DFT results

| Compound | Space group | Case | Theory | V/N [Å3/atom] | experiment |
|---|---|---|---|---|---|
| tausonite (SrTiO$_3$) | - | uniaxial [001] strain of +1% | DFT (PBE) | 12.3 | unstrained SrTiO3 (Pm-3m): volume 11.91 Å³/atom (diffraction) |
| hexagonal ordered Ge$_{1.5}$Si$_{1.5}$N$_4$ | P-6 | biaxially strained by -2.25% in the (0001) plane | DFT (PBEsol) | 11.1 | - |
| orthorhombic ordered Hf$_{0.5}$Ti$_{0.5}$Ge | Cmmm | - | DFT (PBE) | 17.6 | - |
| BaFe2Ta2O9 | I4/mmm | - | PBE+U | 14.6 | - |